Computed values

* Mg5CdO6 [C2/m]: SevenNet-0+D3(BJ) (machine-learned potential) volume 10 Å³ per atom
* Co₅Os [R32]: GGA-PBEsol volume 11 Å³ per atom
* ScInAlN₃ [Imm2]: MACE-MPA-0 (machine-learned potential) volume 11 Å³ per atom
* Co₄HfZrSi₃Ge [Amm2]: WC volume 13 Å³ per atom
* L10 NiFe [P4/mmm]: PET-OMat-S (machine-learned potential) volume 11 Å³ per atom; vs lab value: volume = 11.49 Å³/atom (diffraction)
* W₂Se₃S [Cm]: MACE-MPA-0+D3(BJ) (machine-learned potential) volume 20 Å³ per atom
* Si₅C₃SnGe [Cm]: DFT-LDA volume 14 Å³ per atom
* romarchite (tin monoxide): PBE+D3(BJ) volume 17 Å³ per atom; vs lab value: volume = 18.13 Å³/atom (296 K, diffraction)
* barium disulfide (BaS₂) [Cmcm]: PBE+D3(BJ) volume 31 Å³ per atom; vs lab value: BaS2 (C2/c): volume = 29.04 Å³/atom (diffraction)
* AgAl₃ [P2/c]: GGA-PBE volume 17 Å³ per atom
* IrPtO₄ [Cmmm]: GGA-PBE volume 11 Å³ per atom
* tetragonal SrTiO3 [I4/mcm]: GGA-PBEsol volume 12 Å³ per atom; vs lab value: volume = 11.84 Å³/atom (diffraction)
* Cu₅Al [P2/m]: EAM (force field) volume 13 Å³ per atom
* Hg₂AsI [R3m]: PBE+D3(BJ) volume 34 Å³ per atom
* RbSrCO₃F [P-6m2]: GGA-PBEsol volume 16 Å³ per atom; vs lab value: volume = 16.65 Å³/atom (293 K, diffraction)
* Zn2SeTe [R3m]: GGA-PBE volume 27 Å³ per atom
* Pd4Te5S3 [R3]: MACE-MPA-0 (machine-learned potential) volume 22 Å³ per atom
* In₄P₃N [P-43m]: PET-OMAD-S (machine-learned potential) volume 23 Å³ per atom
* B2 NiMn [Pm-3m]: PET-OMat-S (machine-learned potential) volume 12 Å³ per atom; vs lab value: volume = 13.23 Å³/atom (diffraction)
* FeB-type titanium monosilicide: SevenNet-l3i5 (machine-learned potential) volume 15 Å³ per atom
* Cd₃Zn₂S₅ [Cm]: PET-OMat-S (machine-learned potential) volume 24 Å³ per atom
* AgBiAsCl [R3m]: PET-MAD-S 1.6+D3(BJ) (machine-learned potential) volume 25 Å³ per atom
* PbCdHgZn₃Se₆ [Cm]: PET-MAD-S 1.6 (machine-learned potential) volume 26 Å³ per atom
* Ni₃In₂Bi₂ [C2/m]: PET-OMat-S (machine-learned potential) volume 20 Å³ per atom